{"compound": "vacancy-ordered double perovskite Cl₆Cs₂Te", "space_group": "Fm-3m, no. 225", "method": "DFT (PBEsol)", "calculated E_g (direct) [eV]": 2.782}
{"compound": "orthorhombic HfO₆Sc₂Sr", "space_group": "Imm2, no. 44", "method": "DFT-LDA", "calculated E_g (direct) [eV]": 3.817}
{"compound": "lisitsynite (BKO₆Si₂)", "method": "HSE06@PBE", "calculated E_g (direct) [eV]": 7.425}
{"compound": "rhombohedral HLiNb₂O₆", "space_group": "R3, no. 146", "method": "DFT (PBE)", "calculated E_g (direct) [eV]": 3.281}
{"compound": "Ge5SiN8", "space_group": "Pm", "system": "at 10 GPa", "method": "HSE06@PBE", "calculated E_g (direct) [eV]": 4.128}
{"compound": "hexagonal AlN₂Sc", "space_group": "P-6m2, no. 187", "method": "PW91", "calculated E_g (direct) [eV]": 2.041}
{"compound": "Cu2InGaO4", "space_group": "P-3m1", "method": "GW (G0W0 from PBE)", "calculated E_g (direct) [eV]": 1.996}
{"compound": "orthorhombic O₅Ta₂", "space_group": "Pbam, no. 55", "system": "-3% (001) biaxial strain", "lab value": "unstrained O5Ta2 (Amm2): band gap = 4.0 eV (powder, diffuse reflectance)", "method": "DFT (PBEsol)", "calculated E_g (direct) [eV]": 2.962}
{"compound": "Sn3S2Se", "space_group": "C2/m", "system": "+2% uniaxial strain along [001]", "method": "rev-vdW-DF2", "calculated E_g (direct) [eV]": 0.275}
{"compound": "trigonal Al₂LuO₆Y", "space_group": "P-3m1, no. 164", "system": "-3.6% (0001) biaxial strain, out-of-plane dimension fixed", "method": "HSE06@PBE", "calculated E_g (direct) [eV]": 6.685}
{"compound": "tetragonal AsGa₂Sb", "space_group": "P-4m2, no. 115", "system": "pressurized to 2 GPa", "lab value": "GaAs0.5Sb0.5 (alloy, F-43m) at ambient pressure: band gap = 0.81 eV", "method": "HSE06 hybrid DFT", "calculated E_g (direct) [eV]": 0.842}
{"compound": "trigonal Mo₂S₆W", "space_group": "P3m1, no. 156", "system": "under uniaxial strain of -1% in the [11-20] direction", "method": "DFT (PBEsol)", "calculated E_g (direct) [eV]": 1.629}
{"compound": "monoclinic Ge₂N₈Si₃Sn", "space_group": "C2, no. 5", "method": "rSCAN", "calculated E_g (direct) [eV]": 2.978}
{"compound": "S₃Sb₂", "system": "2D sheet", "method": "HSEsol", "calculated E_g (direct) [eV]": 1.900}
{"compound": "Sr2H2ClBr", "space_group": "P4mm", "method": "DFT (PBEsol)", "calculated E_g (direct) [eV]": 3.680}
{"compound": "ferroelectric orthorhombic O₂Zr", "system": "-0.5% (001) biaxial strain", "lab value": "unstrained O2Zr (monoclinic, P21/c): smallest direct gap = 5.3 eV (electron energy loss spectroscopy)", "method": "HSE06@PBE", "calculated E_g (direct) [eV]": 6.046}
{"compound": "trigonal Cd₂MgS₄Zn", "space_group": "P3m1, no. 156", "system": "under uniaxial strain of -3.6% in the [11-20] direction", "method": "HSE06@PBE", "calculated E_g (direct) [eV]": 2.509}
{"compound": "cubic Hg₂Nb₂O₇", "space_group": "Fd-3m, no. 227", "system": "+0.5% (001) biaxial strain", "method": "HSE06+D3(BJ)-ATM", "calculated E_g (direct) [eV]": 2.634}
{"compound": "triclinic Cu₂S₃SeSnZn", "space_group": "P1, no. 1", "method": "PBE0", "calculated E_g (direct) [eV]": 1.877}
{"compound": "tetragonal Al₂InN₄Y", "space_group": "P4/mmm, no. 123", "system": "at the lattice parameters of ScInAl₂N₄", "method": "r2SCAN meta-GGA", "calculated E_g (direct) [eV]": 1.191}
{"compound": "hexagonal HfO₄Si", "space_group": "P-6m2, no. 187", "system": "-1.5% (0001) biaxial strain", "method": "HSE06@PBE", "calculated E_g (direct) [eV]": 6.308}
{"compound": "SnSi7C8", "space_group": "Cm", "system": "+3% shear strain between [001] and [010]", "method": "DFT-LDA", "calculated E_g (direct) [eV]": 1.795}
{"compound": "tetragonal HfO₅W", "space_group": "I4mm, no. 107", "method": "DFT (PBE)", "calculated E_g (direct) [eV]": 1.355}
{"compound": "trigonal CSi", "space_group": "P3m1, no. 156", "system": "-3% (10-10) biaxial strain", "lab value": "unstrained CSi (cubic, F-43m): smallest direct gap = 6.0 eV (300 K)", "method": "GFN1-xTB (tight binding)", "calculated E_g (direct) [eV]": 2.846}